Task: estimate the rVV10 result for GeBiGaTe4 (#12).
Answer: atomic volume 31.5 Å3/atom

Task: estimate the PBEsol result for ordered LaCsSe0.5S0.5Te (#6).
Answer: atomic volume 37.2 Å3/atom

Q: What does r²SCAN+D3(BJ) give for MoSnS4 (#8)?
A: The atomic volume is 20.1 Å3/atom.

Task: estimate the PBEsol result for CuAl2-type NiTa2 (#140).
Answer: atomic volume 15.2 Å3/atom
In the lab, it shows a volume of 15.55 Å³/atom (diffraction).

Task: estimate the PET-OMat-S (machine-learned potential) result for Fe3S4 (#12).
Answer: atomic volume 13.5 Å3/atom
As measured, Fe3S4 (R-3m) has a volume of 17.13 Å³/atom (diffraction).

Q: What does r²SCAN give for Ga2ZnRh4Li (#123)?
A: The atomic volume is 13.1 Å3/atom.

Q: What does MACE-MPA-0+D3(BJ) (machine-learned potential) give for Cs2KMoBr4Cl2 (I4/mmm)?
A: The atomic volume is 35.3 Å3/atom.

Q: What does SevenNet-0+D3(BJ) (machine-learned potential) give for Bi4Pt4Ti3 (#121)?
A: The atomic volume is 22.5 Å3/atom.